SSb2Te2 (Cm) by PBE0@PBE → calculated lowest direct band-gap energy E_dir 1.355 eV
CdMgTe2 (Amm2) by LDA → calculated lowest direct band-gap energy E_dir 1.121 eV
BiCsHIn (P3m1) by r2SCANh (remark: doubtful) → calculated lowest direct band-gap energy E_dir 0.649 eV
BiF5N2 (Immm), (100) biaxial strain, ε = -1.5% by r2SCAN → calculated lowest direct band-gap energy E_dir 3.221 eV
As2Se3 (C2/m), uniaxial strain ε = +2% along [010] by HSE06+D3 → calculated lowest direct band-gap energy E_dir 1.056 eV, energy difference ΔE with respect to the unstrained lattice 2.840 meV per atom, tension-positive uniaxial stress 1.854 GPa; vs measured: unstrained As2Se3 (phase not stated): smallest direct gap = 2.0 eV (single crystal, 300 K, optical absorption)
O2Ti (Fd-3m) by HSE06 → calculated lowest direct band-gap energy E_dir 5.007 eV, G_H 19.35 GPa, Young's modulus E in the Hill approximation 54.65 GPa, ν (Hill average) 0.412, polycrystalline P-wave velocity 8.379 km/s, polycrystalline shear wave velocity 3.236 km/s; vs measured: O2Ti (P42/mnm): longitudinal speed of sound = 9.26 km/s (Voigt-Reuss-Hill average of measured elastic constants); O2Ti (anatase, I41/amd): smallest direct gap = 3.5 eV; O2Ti (phase not stated): transverse speed of sound = 5.15 km/s (isotropic average); O2Ti (rutile, P42/mnm): Young's modulus = 277 GPa; O2Ti (tetragonal): shear modulus = 113 GPa (293 K, polycrystal average from single-crystal data), Poisson's ratio = 0.268 (polycrystal, 293 K)
Zn2AlBiO6 (R3) by HSE06 → calculated lowest direct band-gap energy E_dir 2.139 eV, median photon energy of the optical transitions 8.351 eV
TiZr2S5Se (Cm) by HSE06+D3(BJ) → calculated lowest direct band-gap energy E_dir 1.337 eV, median photon energy of the optical transitions 4.150 eV
Au5S4Y (P-1) by OFR2 → calculated lowest direct band-gap energy E_dir 0.836 eV
BaAg2GeS3Se (P21), -3% biaxial strain in the (100) plane by HSE12 → calculated lowest direct band-gap energy E_dir 1.927 eV
Cu2CdSiSe2Te2 (C2), -3% uniaxial strain along [001] by HSE06 → calculated lowest direct band-gap energy E_dir 1.403 eV, energy difference ΔE with respect to the unstrained lattice 3.123 meV per atom, tension-positive uniaxial stress -1.228 GPa
Br4IIn5 (C2/m), under +1.2% shear between [001] and [010] by WC → calculated lowest direct band-gap energy E_dir 0.934 eV
AgBr2Cl2Tl (Cm) by rev-vdW-DF2 → calculated lowest direct band-gap energy E_dir 0.572 eV
CO2 (P42/mnm), under 1 GPa by DD-r2SCANH → calculated lowest direct band-gap energy E_dir 12.32 eV
cubic BaO3Zr by vdW-DF-C09 → calculated lowest direct band-gap energy E_dir 3.316 eV; vs measured: smallest direct gap = 5.3 eV (cubic perovskite, Γ-Γ)
AgAlO5Sc2 (P3m1) by AK13 → calculated lowest direct band-gap energy E_dir 1.000 eV
MgCdHg2Se4 (R3m) by HSE06 → calculated lowest direct band-gap energy E_dir 0.698 eV
As2SSe2 (R-3m), uniaxial strain ε = +2.4% along [11-20] by r2SCAN+D3(BJ) → calculated lowest direct band-gap energy E_dir 0.488 eV
Ba4Ca2SnGeTe8 (C2/m), +4.5% shear strain between [001] and [010] by HSE06 → calculated lowest direct band-gap energy E_dir 2.098 eV
CaPbSr (Pnma), under +2.4% shear between [010] and [001] by mTASK → calculated lowest direct band-gap energy E_dir 1.261 eV
NO2SrTa (Pmc21), uniaxial strain ε = -2% along [010] by HSE06 → calculated lowest direct band-gap energy E_dir 2.305 eV, median photon energy of the optical transitions 8.114 eV, energy difference ΔE with respect to the unstrained lattice 4.406 meV per atom, tension-positive uniaxial stress -5.262 GPa; vs measured: unstrained NO2SrTa (tetragonal perovskite, I4/mcm): band gap = 2.1 eV (powder, diffuse reflectance)
AsBa2Ge2P3 (C2), +1.6% strain along [001], no Poisson relaxation by r2SCAN → calculated lowest direct band-gap energy E_dir 1.004 eV
C4Cl6Ge2O4Ru (P21/c), under 1 GPa by HSEsol → calculated lowest direct band-gap energy E_dir 4.378 eV
Xe (P63/mmc), -3.6% biaxial strain in the (0001) plane, other dimensions held by HSE06+D3 → calculated lowest direct band-gap energy E_dir 7.359 eV, energy difference ΔE with respect to the unstrained lattice 3.206 meV per atom, average in-plane stress (tensile positive) -0.199 GPa; vs measured: unstrained Xe (solid, Fm-3m): band gap = 9.3 eV (55 K)
Hf3SSe9Zr2 (P3m1) by r2SCANh → calculated lowest direct band-gap energy E_dir 1.925 eV
C10H8N2S2 (P21/c), under 1.5 GPa by DSH → calculated lowest direct band-gap energy E_dir 4.943 eV
AgAlS2 (Pna21), -1.5% uniaxial strain along [001] by HSE06 → calculated lowest direct band-gap energy E_dir 3.372 eV, energy difference ΔE with respect to the unstrained lattice 1.309 meV per atom, tension-positive uniaxial stress -1.279 GPa; vs measured: AgAlS2 (I-42d): band gap = 3.19 eV (the energy of the direct band-edge exciton, at 300 K, by thermoreflectance spectroscopy, on a single crystal)
AsGePSnZn (P1) by r2SCAN → calculated lowest direct band-gap energy E_dir 0.437 eV
Ca2B2SiO7 (P-421m), -1% uniaxial strain along [100] by PBE0 → calculated lowest direct band-gap energy E_dir 8.610 eV
Bi2Sb2STe5 (R3m) by HSE06+D3 → calculated lowest direct band-gap energy E_dir 0.764 eV
BiLa2O4Te2Y (Amm2), uniaxial strain ε = -3% along [010] by rSCAN → calculated lowest direct band-gap energy E_dir 1.618 eV
CrO8SiY2 (I-4), under 4 GPa by r2SCAN → calculated lowest direct band-gap energy E_dir 1.020 eV